Simulation summary

Formula	Symmetry	Case	Theory	Remark	Mean atomic volume [Å3/atom]	observed
fcc Pd	-	-	PBE	-	15	volume = 14.75 Å³/atom (diffraction)
C1 Hf1 N3 Nb3	Amm2	-	PBEsol	-	11	-
B2 MgSc	-	-	MACE-MPA-0 (machine-learned potential)	-	23	-
As1 C1 Cs1 Lu1 Sc1	P4mm	-	PET-OMat-S (machine-learned potential)	-	31	-
In4GaP2As3	Imm2	-	MACE-MPA-0 (machine-learned potential)	-	27	-
ideal β-cristobalite GeO2	-	under biaxial strain of +2% in the (110) plane	rigid-ion Morse (force field)	-	21	unstrained GeO2 (P42/mnm): volume = 9.26 Å³/atom (diffraction)
Pb2CdSe3	P-3m1	-	r2SCAN	-	27	-
rock-salt GaN	-	-	PW91	-	10	GaN (P63mc): volume = 11.52 Å³/atom (diffraction)
Cu8 P6 Pd12 V3	Fm-3m	-	PBE	-	15	-
rock-salt KF	-	-	BLYP	-	20	volume = 19.11 Å³/atom (diffraction)
Mg2 Si1	Fm-3m	-	PBE	-	21	volume = 21.22 Å³/atom (diffraction)
Be2 Cd4 Se3 Te3	P3m1	-	PBEsol	-	27	-
B4 Fe2 Ni1 Pt1	Pm	under biaxial strain of -2% in the (001) plane	SevenNet-l3i5 (machine-learned potential)	-	9	-
Hg3Sb	Pmmm	at 4 GPa	PET-OMat-S (machine-learned potential)	doubtful: it relaxed to a cell whose proportions differ from the given one's by over 8%	24	-
Ge2 Ni1 Pd2 Ru1	P-4m2	-	PET-MAD-S 1.6 (machine-learned potential)	-	14	-
Ge1 Sc2 Se2 Te2	I-4m2	under biaxial strain of +0.8% in the (001) plane	PET-OMat-S (machine-learned potential)	-	27	-
GaAlNP	P3m1	-2% uniaxial strain along [11-20]	PBEsol	-	15	-
cubic perovskite PbTiO3	-	at 16 gigapascals	PBEsol	-	11	PbTiO3 (P4mm) at ambient pressure: volume = 12.63 Å³/atom (diffraction)
Ge2 Ni1 Pt3 Si2	Pm	-	r2SCAN	-	15	-
Cd2 S2 Se1 Zn1	Imm2	[010] axis strained uniaxially by -3.6%	Stillinger-Weber (force field)	-	24	-
TiRuV4W2O20	Pm	-1.2% uniaxial strain along [001]	PET-OMAD-S (machine-learned potential)	-	15	-
Cl4 Zr1	P2/c	[100] axis strained uniaxially by -1.2%	PBE+D3(BJ)	-	27	unstrained Cl4 Zr1 (P2/c): volume = 27.82 Å³/atom (diffraction)
2H-WSe2	P63/mmc	at 6 GPa	rev-vdW-DF2	-	19	WSe2 (P63/mmc) at ambient pressure: volume = 20.15 Å³/atom (diffraction)
Al2 Mg1 S2 Se2	C2	-	PET-OMat-S (machine-learned potential)	-	24	-